SnS (Fddd) was studied in r2SCAN+rVV10 shifted to the HSE06 gap, where its static index of refraction (electronic only) equals 3.83, its ion-clamped dielectric constant equals 14.7, its refractive index at 589 nm equals 4.49, its double refraction at long wavelengths equals 0.383, its birefringence value (Δn) at λ = 589 nm equals 1.141 and its threshold energy for direct absorption of 1 per micrometer equals 1.03 eV. When SnS (Pnma) is measured, the electronic permittivity is 19 (single crystal, along b, 300 K, oscillator fit to polarised far-infrared reflectivity). When SnS (orthorhombic) is measured, the refractive index is 3.6 (single crystal, infrared, extrapolated to zero wavelength, excluding lattice and free-carrier parts, infrared reflection).
Within r2SCAN, RuRh2Pt2 (Immm) is found to have a bulk elastic modulus of 289 GPa.
TiVC2 (R-3m) was studied in r2SCAN, where its average interband contribution to Im(ε) in the 800–2500 nm range equals 19.
Within r2SCAN, Y3Cu2Zn (P-3m1) is found to have a plasma energy of 3.97 eV, a root mean square (RMS) electron velocity on the Fermi surface of 4.71 ×10⁵ m/s, a ρλ of 15.5 ×10⁻¹⁶ Ω m², a lowest plasma frequency ω_p of 3.85 eV, a Drude plasma energy (maximum over directions) of 4.03 eV and a resistivity × MFP along the best axis of 15.1 ×10⁻¹⁶ Ω m².
Within r2SCAN, Sr2InRhO6 (Fm-3m) is found to have a computed VBM–CBM gap of 0.00 eV.
Ba3As2O (Pbam) was studied in r2SCAN+rVV10, where its Pugh's ratio B/G equals 1.72, its speed of longitudinal sound waves equals 3.59 km/s, its sound velocity v_T (shear mode) equals 2.05 km/s, its v_m equals 2.28 km/s, its characteristic Debye temperature Θ equals 222 K and its minimal lattice thermal conductivity (k_min) equals 0.46 W/(m K).
PtCuIn (P4/nmm) was studied in r2SCAN, where its volume equals 16.7 Å³ per atom.
CsHgAlF6 (Imma) was studied in r2SCAN, where its density of states effective mass for electrons equals 0.79 m_0, its electron effective density of states (Nc) at 300 K equals 1.8e+19 cm^-3, its ΔE to next CB equals 1.91 eV, its hole effective mass m_h* equals 3.7 m_0, its density of states effective mass of holes equals 8.4 m_0 and its valence-band effective DOS at 300 K equals 6.1e+20 cm^-3.